DFT results

crystal; space group; system; theory; remark; result; experimental value
CoWP; Pnma; +1% uniaxial strain along [010], other dimensions held; r2SCAN; -; "density of states within about 0.4 eV of the Fermi level 0.549 states/eV per atom; energy relative to the unstrained cell 1.361 meV/atom; uniaxial stress, positive in tension 3.811 GPa"; -
trigonal Ga₂InO₆Sc; P-3m1; (0001) in-plane biaxial strain of +2%, no out-of-plane cell relaxation; HSE06; -; calculated band gap 3.47 eV; -
GaSb; -; -; SCAN; doubtful: so small a gap may close between the k-points; calculated band gap 0.07 eV; band gap 0.81 eV (zincblende, 4 K)
rhombohedral ordered LiTa₀.₅Nb₀.₅O₃; R3; under 3 GPa; PBE; -; calculated smallest direct gap 4.166 eV; -
orthorhombic ordered GaP₀.₅As₀.₅; Pmn2₁; -; PET-OMAD-S (machine-learned potential); -; energy of formation -0.35 eV per atom; -
orthorhombic CMoSiW; Pmm2; (100) in-plane biaxial strain of +1%, no out-of-plane cell relaxation; LDA; -; "density of states within about 0.2 eV of the Fermi level 0.483 states/eV per atom; mean Fermi velocity 3.885 10⁵ m/s; energy relative to the unstrained cell 3.522 meV/atom; mean in-plane stress, positive in tension 5.074 GPa"; -
monoclinic ordered NbAs₀.₅P₀.₅; Pc; ε_[010] = +1%, uniaxial; CHGNet 0.3.0+D3(BJ) (machine-learned potential); -; "energy relative to the unstrained cell 0.735 meV/atom; uniaxial stress, positive in tension 1.490 GPa"; -
trigonal ordered WSe₁.₅Te₀.₅; P3m1; -; rev-vdW-DF2; -; mean electron mass 0.48 electron masses; -
monoclinic Nb₂ReWZr₂; C2/m; -; PBEsol; -; "density 11.01 g/cm³; mean distance to the nearest neighbour 2.824 Å; lattice constant a 9.235 Å; lattice constant b 5.481 Å; lattice constant c 5.327 Å; β of the conventional cell 124.3 °"; -
monoclinic ordered CoNiGe₀.₅Si₁.₅; Pm; ε_[001] = -1%, uniaxial; MACE-MPA-0 (machine-learned potential); -; "energy relative to the unstrained cell 0.520 meV/atom; uniaxial stress, positive in tension -1.348 GPa"; -
h-MgO; P63/mmc; -; SCAN; doubtful: it includes the strain energy of another functional's geometry; energy relative to the rocksalt structure 61.63 meV/atom; -
orthorhombic Cl₂SeSr₂; Ibam; cell parameters taken from Sr₂SCl₂; HSE06@PBE; -; calculated band gap 3.47 eV; -